{"compound": "ZnPtTe4", "space_group": "P2/m", "method": "r2SCAN+D4", "cell volume per atom [A^3/atom]": 25.2}
{"compound": "Ag2SnCl4", "space_group": "I4/mmm", "method": "r2SCAN+rVV10", "cell volume per atom [A^3/atom]": 24.4}
{"compound": "GaAl2P3", "space_group": "Cmc2_1", "method": "DFT (r2SCAN)", "cell volume per atom [A^3/atom]": 20.5}
{"compound": "BaSr2AlO4F", "space_group": "I4/mcm", "method": "DFT (r2SCAN)", "cell volume per atom [A^3/atom]": 14.8}
{"compound": "Na4CaPd15", "space_group": "P4/mmm", "method": "BEEF-vdW", "cell volume per atom [A^3/atom]": 17.2}
{"compound": "scheelite-type lutetium orthoarsenate", "method": "DFT (r2SCAN)", "cell volume per atom [A^3/atom]": 11.2, "lab value": "LuAsO4 (I41/amd): volume 12.53 Å³/atom (diffraction)"}
{"compound": "HfTa3Si2", "space_group": "Fmm2", "method": "DFT (r2SCAN)", "cell volume per atom [A^3/atom]": 16.5}
{"compound": "Y2PtN2", "space_group": "I4/mmm", "method": "r2SCAN+rVV10", "cell volume per atom [A^3/atom]": 14.9}